orthorhombic ordered Zr0.25Hf0.75O2 in C222, #21 was studied in DFT (PBEsol), where its effective mass of electrons equals 0.63 m_e.

rhombohedral CsLaNF in R3m, #160 was studied in RPBE (remark: without LO-TO splitting), where its top zone-centre optical mode equals 398 1/cm.

orthorhombic MoGeO4 in Cmmm, #65 was studied in DFT (PBE) (remark: not the ground state), where its minimum optical phonon frequency ω_min at the Γ point (imaginary modes negative) equals 133.9 1/cm.

In the lab, PdP2 (C2/c) shows a density of 5.638 g/cm³ (x-ray). Within DFT (PBEsol), monoclinic palladium diphosphide in C2/c, #15 is found to have a length of lattice vector a of 6.784 Å, a unit-cell parameter b of 5.854 Å, a cell parameter along the c axis of 5.863 Å, a ρ_calc of 5.665 g/cm³, an avg. NN distance rNN of 2.254 Å and a conventional unit cell angle β of 122.0 deg.

An isolated sheet of InSbTe3 was studied in DFT (LDA) (remark: doubtful: it includes the strain energy of another functional's geometry), where its formation energy equals -0.1 eV/atom.

Within DFT (r2SCAN), the (001) surface of pyrite-type ruthenium ditelluride (slab thickness = 12.8 Å) is found to have an ionisation energy of 5.0 eV.

The (001) surface of triclinic HfNF in P-1, #2 (slab thickness = 15.9 Å) was studied in HSE06@PBE, where its ionisation energy equals 6.1 eV.

A sheet of PbTiBr6 in R3 (2 layers) was studied in DFT (LDA), where its cleavage energy Ecl equals 0.2 J/m².

An isolated sheet of trigonal ordered InSe0.5S0.5 in P-3m1, #164 (3L) was studied in HSE06@PBE (remark: doubtful), where its ionisation energy equals 6.2 eV.

Within DFT (PBE), the (010) surface of orthorhombic Al3PAs2 in Imm2, #44 (slab thickness = 12.0 Å) is found to have a surface energy γ of 0.7 J/m².

C at the B position (CB) (next to 2 B) in orthorhombic CoNiB2 in Amm2, #38 (C doping level: 8.33%) was studied in DFT (PBE) (remark: doubtful: the average over energy may be far from the value at the Fermi level itself, and can even change the other way), where its near-Fermi-level density of states (DOS, window half-width ≈ 0.4 eV) equals 0.465 states/eV per atom.

Within DFT (LDA), a neutral vacancy (VAg) (site 1 of 2) in monoclinic silver in C2/m, #12 (27-atom supercell) is found to have a near-Fermi-level density of states (DOS, window half-width ≈ 0.4 eV) of 0.257 states/eV per atom.

Within DFT (r2SCAN), tetragonal ordered Si0.75Ge0.25 in P-4m2, #115 is found to have a cell volume per atom of 21 Å³/atom.

Within DFT (PBEsol), a neutral vacancy (VSe) in trigonal selenium in P3121, #152 (27-atom cell, μi = μi(pure element)) is found to have an E_form of 1.3 eV.

Experimentally, InSe (P63/mmc) has a = 4.005, c = 16.66 Å (beta polytype, hexagonal, single crystal, X-ray diffraction). Within PBE+D3(BJ), beta-indium monoselenide is found to have a length of lattice vector a of 4.030 Å and a cell parameter along the c axis of 16.88 Å.

Within PBE+D3(BJ), N at the Se position (NSe) (next to 3 In) in trigonal ordered In0.5Ga0.5Se0.5Te0.5 in P3m1, #156 (1-in-8 replacement) is found to have a length of lattice vector a of 3.998 Å, a cell parameter along the c axis of 16.70 Å, a mean dopant–neighbour distance over the 3 closest atoms of 2.145 Å and a relative change in mean atomic volume of -3.635 %.